DFT (PBEsol) gives orthorhombic ZnGeN₂ [Pna2₁] a volume of 11.3 Å³ per atom. In experiments on it, the volume is 11.40 Å³/atom (diffraction).

hybrid DFT (HSE06) gives the Ni-Ag-Sn compound NiAgSn₈ [C222] a volume of 24.1 Å³ per atom.

r2SCAN+rVV10 predicts that titanium aluminum carbide (Ti₂AlC) [R3̄m] (-1.5% biaxial strain parallel to (112̄0)) has a volume of 13.5 Å³ per atom.

TM predicts that Pb₂BeSSe₂ [Imm2] has a volume of 22.8 Å³ per atom.

DFT (PBEsol) gives Sc₂NO [R3̄m] a volume of 10.9 Å³ per atom.

ωB97X gives copper gallium iodide (CuGaI₄) [I4̄] (external pressure of 2 GPa) a volume of 34.2 Å³ per atom. Experiment gives CuGaI4 (I-4) at ambient pressure a volume of 35.91 Å³/atom (diffraction).

DFT (r2SCAN) gives Rb2SeF4Br2 [I4/mmm] a volume of 26.0 Å³ per atom.

DFT (LDA) gives Cs₂RuO₂Cl₄ [I4/mmm] a volume of 25.4 Å³ per atom.

MACE-MPA-0 (machine-learned potential) predicts that MgZn3O4 [P-4m2] has a volume of 12.4 Å³ per atom.

rev-vdW-DF2 predicts that hafnium tin sulfide (HfSnS₄) [P3̄m1] has a volume of 22.4 Å³ per atom.

MACE-MPA-0 (machine-learned potential) predicts that the W-V-Mo-Cr compound W₂V₃MoCr₂ [I4mm] has a volume of 14.0 Å³ per atom.

rMS-RPBEl predicts that GaAlN2 [P4/mmm] has a volume of 9.0 Å³ per atom.

r2SCAN+SOC gives sodium strontium phosphide (Na₄SrP₂) [R3̄m] a volume of 23.8 Å³ per atom.

PET-OMat-S (machine-learned potential) predicts that TaTiSi [I4/mmm] has a volume of 15.7 Å³ per atom.

SG4 predicts that ordered Hg₀.₄Zn₀.₆S₀.₄Te₀.₆ [R3m] has a volume of 26.7 Å³ per atom.

TM predicts that BP [P-6m2] has a volume of 10.0 Å³ per atom. In the lab, BP (F-43m) shows a volume of 11.68 Å³/atom (diffraction).

DFT (PBEsol) gives the Hf-Cu-Ga compound Hf₂CuGa [Fm3̄m] a volume of 17.0 Å³ per atom.

r2SCAN+D4 predicts that alpha-SeO₂ has a volume of 14.7 Å³ per atom. In experiments on it, the volume is 14.58 Å³/atom (139 K, diffraction).

CHGNet 0.3.0 (machine-learned potential) predicts that SnSi3 [Imm2] (-0.8% uniaxial strain along [001]) has a volume of 23.8 Å³ per atom.

DFT (PBEsol) gives Zr3Cu4Ge2 [P-62m] a volume of 15.5 Å³ per atom.

r2SCAN-L predicts that NaAg3Cl3Br [P4/mmm] has a volume of 22.3 Å³ per atom.

revTPSS predicts that Mg2NiAu [Fm-3m] has a volume of 15.5 Å³ per atom.

hybrid DFT (HSE06) gives lead tin selenide (PbSn₅Se₆) [C2/m] a volume of 27.4 Å³ per atom.

DFT (r2SCAN) gives potassium silver thorium sulfide (K₂Ag₂ThS₄) [C2/m] (+0.8% uniaxial strain parallel to [100]) a volume of 25.4 Å³ per atom.

B3LYP gives CaH₄Se₂Br₂ [C2/m] a volume of 28.0 Å³ per atom.

PET-OMat-S (machine-learned potential) predicts that ordered PbS₀.₂₅Se₀.₅Te₀.₂₅ [R3m] (+3% biaxial strain parallel to (112̄0)) has a volume of 31.7 Å³ per atom.

hybrid DFT (HSE06) gives Ba₅Sb₂OS [P4/mmm] a volume of 36.5 Å³ per atom.

r2SCAN+rVV10 gives the Ni-Cu compound NiCu₈ [I4/mmm] a volume of 11.2 Å³ per atom.

vdW-DF2 gives Mg2Cd3SSe4 [Imm2] a volume of 29.5 Å³ per atom.

PET-MAD-S 1.6 (machine-learned potential) predicts that ordered Sc₀.₅Ga₀.₁₂₅Al₀.₃₇₅N [R3m] has a volume of 9.9 Å³ per atom.

PET-OMat-S (machine-learned potential) predicts that WC-type MoP (+3% biaxial strain parallel to (112̄0)) has a volume of 15.1 Å³ per atom. When unstrained MoP (P-6m2) is measured, the volume is 14.35 Å³/atom (diffraction).

MACE-MPA-0 (machine-learned potential) gives BaSrMgMoO₆ [F4̄3m] a volume of 13.3 Å³ per atom.